Computed values

| crystal | space group | functional | result | experiment |
|---|---|---|---|---|
| Li4CaN2 | I41/amd | PBEsol | directionally averaged long-wavelength refractive index 2.473 | - |
| Ca3NF3 | Pm-3m | PBEsol | directionally averaged long-wavelength refractive index 1.854; extraordinary minus ordinary refractive index 0.000 | - |
| GaAl5N6 | P31m | PBEsol | directionally averaged long-wavelength refractive index 2.183; extraordinary minus ordinary refractive index 0.046 | - |
| Sc6ZnGeN8 | P-42m | PBEsol | directionally averaged long-wavelength refractive index 2.627 | - |
| MgZrIrAl | F-43m | LDA | directionally averaged long-wavelength refractive index 4.397; extraordinary minus ordinary refractive index 0.000 | - |
| GaAl2N3 | Imm2 | PBEsol | directionally averaged long-wavelength refractive index 2.232 | GaAl2N3 (alloy, P63mc): refractive index = 2.174 (film, in the basal plane, prism coupling at 632.8 nm) |
| RbLiMgS2 | I-4m2 | PBEsol | directionally averaged long-wavelength refractive index 1.961; extraordinary minus ordinary refractive index -0.071 | - |
| Mg4GeSiO8 | P3m1 | PBEsol | directionally averaged long-wavelength refractive index 1.747; extraordinary minus ordinary refractive index 0.048 | - |
| Sr3SSe2 | Immm | PBEsol | directionally averaged long-wavelength refractive index 2.288 | - |
| KYTe2 | R3m | PBEsol | directionally averaged long-wavelength refractive index 2.630 | - |
| CaLaNO | R3m | PBEsol | directionally averaged long-wavelength refractive index 2.484 | - |
| Mg3CdSe4 | R-3m | PBEsol | directionally averaged long-wavelength refractive index 2.771 | - |
| magnesium niobate (MgNb2O6) | C2/m | N12 | directionally averaged long-wavelength refractive index 2.070 | - |
| NaLaSe2 | P-3m1 | PBEsol | directionally averaged long-wavelength refractive index 2.442; extraordinary minus ordinary refractive index -0.364 | - |
| ordered BeSe0.25Te0.75 | P-4m2 | PBEsol | directionally averaged long-wavelength refractive index 2.696 | - |
| LiBTiO4 | I-4 | PBEsol | directionally averaged long-wavelength refractive index 1.895; extraordinary minus ordinary refractive index -0.022 | - |